Simulation summary

- Sn₃Pb₃S₂Se₄ [C2, No. 5]: DFT (LDA) (remark: doubtful: it includes the strain energy of another functional's geometry) energy of mixing from Pb3SSe2 and Sn3SSe2 in the Immm structure -0.671 meV/atom
- Cu3VSe3Te [R3m]: vdW-DF-C09 hole mass (harmonic mean over directions) 0.506 m_e
- ScYO₃ [P2₁/m, No. 11]: r2SCAN+D3(BJ) formation energy -3.67 eV per atom
- KGaSnSeS₃ [P1, No. 1]: mBJ computed band gap 3.09 eV
- LaY₃Sb₂Se₂ [Pm, No. 6], -1.5% biaxial strain in the (100) plane: vdW-DF2 density of states within about 0.2 eV of the Fermi level 0.496 states/eV per atom, energy relative to the unstrained cell 3.763 meV/atom, mean in-plane stress, positive in tension -1.327 GPa
- CaMg₃Ta₂N₆ [P1, No. 1]: DFT-HSE06 computed band gap 4.14 eV
- PbSi₇ [P3m1, No. 156]: DFT-r2SCAN density 3.789 g/cm³, mean distance to the nearest neighbour 2.394 Å, lattice constant a 3.940 Å, lattice constant c 13.17 Å, mean distance from the Pb site to its 4 nearest neighbours 2.585 Å
- Li₇TaO₆ [R3, No. 146], -0.75% biaxial strain in the (11-20) plane: HSE06+BSE binding energy of the lowest direct exciton 1.901 eV, energy of the lowest bright exciton 4.824 eV, refractive index at 589 nm with excitons 1.953
- ZnInF₅ [C2/c, No. 15]: DD-RSH-CAM computed band gap 9.95 eV
- SnPbSi₆ [P4̄2m, No. 111]: DFT-HSE06 electron effective mass 0.19 electron masses
- Ga₄AlSb₂As₃ [R3m, No. 160]: PET-OMat-S (machine-learned potential) volume 26.4 Å³ per atom
- CrB-type YSi [Cmcm]: DFT-r2SCAN lattice constant a 4.287 Å, lattice constant b 10.56 Å, lattice constant c 3.838 Å, density 4.471 g/cm³, mean distance to the nearest neighbour 2.728 Å; vs lab value: a = 4.25 Å (on the paper's own axes), density = 4.5 g/cm³ (Bf)
- GaAl₅N₆ [P3m1, No. 156], -1% uniaxial strain along [0001]: DFT-PBEsol (remark: without LO-TO splitting) highest zone-center phonon 860 cm⁻¹
- NbSi2 [Cmcm], +1.2% biaxial strain in the (001) plane: DFT-r2SCAN volume 15.3 Å³ per atom; vs lab value: unstrained NbSi2 (P6222): volume = 14.60 Å³/atom (diffraction)
- HfVSe₂Te₂ [P6̄m2, No. 187]: DFT-HSE06 (remark: doubtful: it includes the strain energy of another functional's geometry) formation energy -0.73 eV per atom
- Tl₂CuSbS₄ [I4̄2m, No. 121]: DFT-PBEsol volume 26.8 Å³ per atom
- La₃In₂ [I4/mmm, No. 139]: DFT-HSE06 volume 32.5 Å³ per atom
- Zr6Al2GaC3 [C2/m], -2% biaxial strain in the (001) plane: PET-OMAD-S (machine-learned potential) lowest optical phonon at the zone centre (negative if imaginary) 95.68 cm⁻¹
- Cs2Mg2PAs [P4mm]: PET-MAD-S 1.6 (machine-learned potential) elastic constant C44 16.12 GPa, Poisson's ratio (Hill average) 0.170, longitudinal speed of sound in a polycrystal 3.473 km/s, transverse speed of sound in a polycrystal 2.190 km/s, elastic Debye temperature 231.2 K
- Sr₂Au [I4/mcm, No. 140]: PET-MAD-S 1.6 (machine-learned potential) shear modulus (Hill average) 10.24 GPa, Young's modulus (Hill average) 27.12 GPa, elastic constant C11 50.95 GPa, elastic constant C12 19.75 GPa, elastic constant C13 12.45 GPa, elastic constant C33 43.37 GPa
- BaSrS2O6 [R-3]: DFT (LDA) electron effective mass 1.54 electron masses
- W₈Hg [I4/mmm, No. 139]: PET-MAD-S 1.6 (machine-learned potential) lowest optical phonon at the zone centre (negative if imaginary) 67.85 cm⁻¹
- FeSi-type PtAl, +1.6% biaxial strain in the (111) plane: DFT-PBEsol volume 14.7 Å³ per atom
- RhGeO4 [Cmmm], -1% uniaxial strain along [010]: DFT-PBEsol density of states within about 0.2 eV of the Fermi level 0.469 states/eV per atom, energy relative to the unstrained cell 1.605 meV/atom, uniaxial stress, positive in tension -5.463 GPa
- SbSeI [P63mc]: rev-vdW-DF2 (remark: doubtful) mean lattice thermal conductivity at 300 K 1.926 W/(m K), lattice thermal conductivity along the c axis at 300 K 0.545 W/(m K), mean lattice thermal conductivity at 300 K with a single isotope of each element 1.932 W/(m K)
- NaTlCdSe₂ [C2/m, No. 12], on the lattice of NaTlCdTe2: DFT-PBEsol (remark: without LO-TO splitting) highest zone-center phonon 156 cm⁻¹
- Bi₃SbS₄Br₄ [P1, No. 1], -1.2% biaxial strain in the (100) plane: r2SCAN+D3(BJ) (remark: without LO-TO splitting) highest zone-center phonon 321 cm⁻¹
- Cu₂ZnHfS₄ [I4̄2m, No. 121]: DFT-PBEsol (remark: without LO-TO splitting) highest zone-center phonon 368 cm⁻¹
- zinc blende gallium(III) nitride [F4̄3m, No. 216]: DFT-r2SCAN mean lattice thermal conductivity at 300 K 210.3 W/(m K), mean lattice thermal conductivity at 300 K with a single isotope of each element 299.2 W/(m K); vs lab value: GaN (P63mc): thermal conductivity = 2 W/(cm K) (300 K)
- Mg₂Cu [P6₃/mmc, No. 194]: PET-OMat-S (machine-learned potential) formation energy -0.05 eV per atom; vs lab value: Mg2Cu (Fddd): formation enthalpy = -29 kJ/mol (by calorimetry)
- CsAsSTe [R3m, No. 160]: DFT (LDA) formation energy -0.53 eV per atom
- Ga₈TeSe₇ [P3m1, No. 156], +1.5% uniaxial strain along [11-20], other dimensions held: DFT (LDA) computed smallest direct gap 0.381 eV